1. VNbTi (P4/nmm): r2SCAN meta-GGA elastic shear modulus 35.2 GPa, E-modulus 96.8 GPa, Poisson's ratio ν 0.37, mass density 6.39 g/cm3, bulk modulus B 127 GPa, universal anisotropy factor AU 1.3 [experiment: VNbTi (alloy, Im-3m): shear modulus 35.8 GPa (Hill average of constants from in-situ neutron diffraction), Young's modulus 97.4 GPa (Hill average of constants from in-situ neutron diffraction), Poisson's ratio 0.36 (Hill average of constants from in-situ neutron diffraction)]
2. KAuI₄O₁₂ (C2): r2SCAN meta-GGA elastic shear modulus 14.7 GPa, E-modulus 35.9 GPa, Poisson's ratio ν 0.22, mass density 5.31 g/cm3, bulk modulus B 20.8 GPa, universal anisotropy factor AU 1.2